DFT results

Q: What does DFT (r2SCAN) give for FeMnSb (P-62m) (same cell size and shape as MnFeAs)?
A: The average nearest-neighbor distance is 2.438 Å and the average nearest-neighbor distance at the 9-coordinate Sb site is 2.482 Å.

Task: estimate the MACE-MPA-0+D3(BJ) (machine-learned potential) result for Bi2O2ICl (Pmn21) (remark: without LO-TO splitting).
Answer: highest-frequency Γ mode without LO–TO splitting 482 cm⁻¹

Task: estimate the DFT-LDA result for YTlTe$_2$ (I4/mcm).
Answer: electron band mass 0.23 mₑ

Q: What does DFT (PBE) give for osbornite (TiN) (+3% equibiaxial strain in (110))?
A: The average DOS within approximately ±0.2 eV of the Fermi level is 0.419 states/eV per atom, the ⟨v$_F$⟩ is 6.995 10⁵ m/s, the energy difference ΔE with respect to the unstrained lattice is 29.45 meV/atom and the average of the two in-plane principal stresses (tension taken as positive) is 15.53 GPa.

Measurements on In0.5Ga0.5N (alloy, wurtzite, P63mc) find a band gap of 1.75 eV (film, 295 K, optical absorption).
Q: What does GW (G0W0@PBEsol) give for GaInN$_2$ (P3m1) (+2% equibiaxial strain in (0001))?
A: The calculated minimum direct band gap is 0.948 eV.

Task: estimate the DFT (PBE) result for a sheet of Sn$_3$SeS$_5$ (remark: doubtful).
Answer: ionization energy 6.50 eV

Q: What does DFT (r2SCAN) give for WTa$_5$C$_6$ (C2/m)?
A: The average DOS within approximately ±0.4 eV of the Fermi level is 0.330 states/eV per atom.

Q: What does DFT (PBEsol) give for GaIn$_3$P$_4$ (Amm2) (-1.5% equibiaxial strain in (001))?
A: The cell volume per atom is 23.7 A^3/atom.

Experiment gives unstrained InN (P63mc) a volume of 15.39 Å³/atom (diffraction).
Task: estimate the GFN1-xTB (tight binding) result for wurtzite InN (P6$_3$mc) (+2% equibiaxial strain in (0001)).
Answer: cell volume per atom 17.8 A^3/atom

In the lab, unstrained SiC (3-layer polytype, F-43m) shows a highest zone-centre phonon of 795 cm⁻¹ (Raman).
Task: estimate the AM05 result for SiC (R-3m) (uniaxially strained by -1.6% along [11-20]) (remark: without LO-TO splitting).
Answer: highest-frequency Γ mode without LO–TO splitting 949 cm⁻¹

Q: What does DFT (PBEsol) give for Ga$_3$InY$_2$N$_6$ (P31m) (-3% (0001) biaxial strain, out-of-plane dimension fixed)?
A: The energy difference ΔE with respect to the unstrained lattice is 25.47 meV/atom and the average of the two in-plane principal stresses (tension taken as positive) is -10.07 GPa.

Task: estimate the HSE06@PBE result for Zn$_2$SSe (P3m1) (+1% equibiaxial strain in (11-20)).
Answer: calculated band gap 2.36 eV